According to DFT (r2SCAN), the potassium copper sulfide K4Cu4S5 (Cmmm) has a formation enthalpy of -0.81 eV/atom.
According to DFT (r2SCAN), the Ca-Fe-Ni compound CaFe2Ni3 (P6/mmm) has a formation enthalpy of -0.08 eV/atom.
At the DFT (r2SCAN) level, BaFe(CO3)2 (R-3) shows a theoretical density of 4.19 g cm⁻³, an energy above the lowest-energy combination of other phases of 29 meV per atom and an E_coh of 5.82 eV/atom.
According to DFT (r2SCAN), 6H-rubidium magnesium hydride has a calculated E_gap of 3.26 eV.
According to hybrid DFT (HSE06), the lithium zinc aluminum arsenide LiZnAl4As5 (I-4) has a calculated min. direct gap of 2.44 eV.
At the DFT-PBE level, the Ti-V-Ga compound Ti3VGa4 (P4/mmm) shows a formation enthalpy of -0.40 eV/atom.
According to DFT (r2SCAN), NaCa2IO6 (P21/c) has an energy cost of O2 loss of 2.14 eV per molecule and a mass of O2 liberated in step 1 per unit mass of starting material of 19.6 %.
At the PBE0 level, cobalt(II) aluminate (Fd-3m) shows a DFT-PBE0 energy gap E_g of 5.70 eV. Experimentally, CoAl2O4 (Fd-3m) has a band gap of 3.9 eV (powder, nanostructure, diffuse reflectance).
According to DFT (r2SCAN), the magnesium nickel silicide MgNiSi (Ama2) (spin-restricted) has a bulk modulus B_0 of 132 GPa.
According to DFT (r2SCAN), Sr2TaWO6 (I4/m) has a max. atomic moment of 1.02 Bohr magnetons, a magnetization of 0.00 T and a min(E_non-FM) − E_FM of -210 meV per magnetic atom.
At the r²SCAN+U level, the sodium nickel indium fluoride NaNiInF6 (P321) shows a calculated E_gap of 4.49 eV.
According to hybrid DFT (HSE06), liberite (lithium beryllium silicate) has a formation enthalpy of -2.73 eV/atom.
At the hybrid DFT (HSE06) level, the sodium zinc oxide Na2Zn4O5 (C2/m) shows a calculated E_gap of 2.54 eV.
According to DFT (r2SCAN), neptunium trihydride (P63/mmc) has a max. atomic moment of 3.04 Bohr magnetons, a magnetization of 0.00 T and a min(E_non-FM) − E_FM of -31 meV per magnetic atom.
According to r²SCAN+U, the silver copper cobalt fluoride AgCuCoF6 (Pc) has a theoretical density of 4.93 g cm⁻³ and an energy above the lowest-energy combination of other phases of 38 meV per atom.
According to DFT (r2SCAN), the manganese nickel phosphide Mn2Ni3P3 (I4/mmm) has a magnetic moment of 0.00 μB/atom.